Computed values

crystal	space group	system	theory	calculated band gap [eV]	experiment
Rb2PdF6	Fm-3m	(111) surface, 19.8 Å film	sX-LDA	5.22	-
Pd2ZnIn2 intermetallic	-	slab model of the (100) surface, roughly 10 angstroms thick, using the ordered phase's crystallographic axes, outermost indium atoms replaced by tin	HISS+SOC	0.00	-
indium sulfide (In5S7)	No. 12	(110) surface, slab thickness = 3.6 Å	PBEsol	0.00	-
ZnPS3	No. 148	nanosheet, 1-layer-thick film	HSE06+D3	3.45	bulk ZnPS3 (C2/m): band gap = 3.5 eV
Mg4NiCu2 intermetallic	No. 166	-	LDA	0.00	-
molybdenum carbide (Mo4C3)	No. 160	(11-20) surface, slab thickness = 7.5 Å	r²SCAN+SOC	0.00	-
ScSbS3	No. 11	-	HSE06+D3(BJ)	1.30	-
Mg3PdZn intermetallic	-	slab model of the (110) surface, approximately 9 Å thick, indexed in the unit cell of the ordered structure	HSE06	0.00	-
Al5P3Sb2	No. 44	-	GW (G₀W₀@r²SCAN)	1.17	-
GeAsSe	No. 12	nanosheet, 3-layer slab	rVV10	0.16	-
CoPtNiAl	R3m	(11-20) surface, 4.0 Å film	HSE06	0.00	-
GaB4As2P2Sb	No. 1	-	B3LYP	2.13	-